First-principles data

[DFT (PBE)] ZrPtS₄, atomically thin sheet, uniaxial strain of +2% in the sheet plane, transverse to the shortest primitive vector, no Poisson relaxation: computed bandgap energy = 0.90 eV
[PBE0@PBE] cubic AlAs, +2.4% [001] uniaxial strain, lateral dimensions fixed: computed bandgap energy = 2.74 eV [measured: unstrained AlAs (F-43m): band gap = 2.16 eV (298 K)]
[DFT (PBE)] Ni3GaC [Pm-3m]: computed bandgap energy = 0.00 eV
[DFT-LDA] MgCo6Ge6 [P6/mmm], +3.6% uniaxial strain along [11-20]: computed bandgap energy = 0.00 eV
[GFN1-xTB (tight binding)] ordered Zr₀.₂₅Ti₀.₇₅O₂ [#115], under an applied pressure of 8 GPa: computed bandgap energy = 1.57 eV
[GW (G₀W₀@PBEsol)] MgAlSe₂I [#10], [001], [010] shear strain component = +5.4%: computed bandgap energy = 2.11 eV
[HSE06 hybrid DFT] CuScO₂ [#194], using the CuGaO₂ cell parameters: computed bandgap energy = 3.40 eV [measured: unstrained CuScO2 (phase not stated): band gap = 3.5 eV]
[WC] SrTiO₃ [#99], using the BaTiO₃ cell parameters: computed bandgap energy = 1.83 eV [measured: unstrained SrTiO3 (perovskite): band gap = 3.2 eV (approximate value)]
[DFT (PBE)] Li₃Mg [#225]: computed bandgap energy = 0.00 eV
[HSE06 hybrid DFT] AuScTe₂ [#164]: computed bandgap energy = 0.38 eV
[DFT (PBEsol)] ordered Sb₁.₅P₂.₅Ga [#160]: computed bandgap energy = 0.00 eV
[HSE06 hybrid DFT] BaSrTiPbO6 [F-43m]: computed bandgap energy = 3.19 eV
[GFN1-xTB (tight binding)] ordered Mo₀.₂₅W₀.₇₅S₂ [#160], biaxial ε∥ = -1.5%, (0001) plane: computed bandgap energy = 1.72 eV [measured: Mo0.25W0.75S2 (R3m): band gap = 2.27 eV (nanostructure, 1 layer, 295 K, scanning tunnelling spectroscopy)]
[HSE03] SnSi₅ [#157]: computed bandgap energy = 0.65 eV
[DFT-LDA] Al2PAs [P3m1], +1.5% uniaxial strain along [11-20]: computed bandgap energy = 1.10 eV
[HSE06 hybrid DFT] tetragonal rutile SnO₂, -0.8% [001] uniaxial strain: computed bandgap energy = 2.89 eV [measured: unstrained SnO2 (rutile, P42/mnm): band gap = 3.54 eV (298 K, direct)]
[HSE06+D3(BJ)] GeSn₂N₄ [#6], under an applied pressure of 6 GPa: computed bandgap energy = 1.87 eV
[HSE06 hybrid DFT] ZnSnO₃ [#161]: computed bandgap energy = 2.68 eV [measured: band gap = 3.4 eV]
[DFT-LDA] wurtzite GaN: computed bandgap energy = 1.71 eV [measured: band gap = 3.39 eV (wurtzite, 298 K)]
[HSE06@PBE] HfSnO₄ [#13], biaxial ε∥ = -1.2%, (010) plane: computed bandgap energy = 4.97 eV
[HSE06@PBE] RbAu₃Se₂ [#164], biaxial ε∥ = +3.6%, (0001) plane: computed bandgap energy = 2.10 eV
[DFT (PBEsol)] ordered Si₀.₅Ge₀.₅O₂ [#109], -1% [001] uniaxial strain: computed bandgap energy = 3.13 eV
[DFT (PBE)] Ba₂FeNbO₆ [#123], ↑↓↑↓ spin stacking of (100) planes: computed bandgap energy = 0.00 eV
[RPBE] HfWO₅ [#31], biaxial ε∥ = +1%, (010) plane: computed bandgap energy = 0.81 eV
[r2SCAN meta-GGA] MnP-type NiSi [#62], +1% [010] uniaxial strain: computed bandgap energy = 0.00 eV [measured: unstrained NiSi (Pnma): band gap = 0 eV (a metal, no gap)]
[HSE06@PBE] YF₃ [#225]: computed bandgap energy = 8.27 eV
[r2SCAN+rVV10] ordered CdS₀.₅Se₀.₂₅Te₀.₂₅ [#25]: computed bandgap energy = 0.00 eV
[HSE06@PBE] LiInO2 [I41/amd], -3% biaxial strain in the (001) plane: computed bandgap energy = 3.22 eV [measured: LiInO2 (I41/amd): optical gap = 4.0 eV (from a Tauc plot, at an unstated temperature, by diffuse reflectance, on a powder)]
[PBE0@PBE] HfSiC2 [P63mc]: computed bandgap energy = 2.49 eV
[DFT-LDA] IrCo [P63/mmc], +3.6% biaxial strain in the (0001) plane (remark: not the ground state): computed bandgap energy = 0.00 eV
[GW (G₀W₀@PBEsol)] ordered Ga₀.₅Al₀.₅N [#156], biaxial ε∥ = -1.5%, (0001) plane: computed bandgap energy = 3.79 eV
[DFT (PBEsol)] Ru₃NiCuAl₃ [#38], biaxial ε∥ = -0.5%, (001) plane: computed bandgap energy = 0.00 eV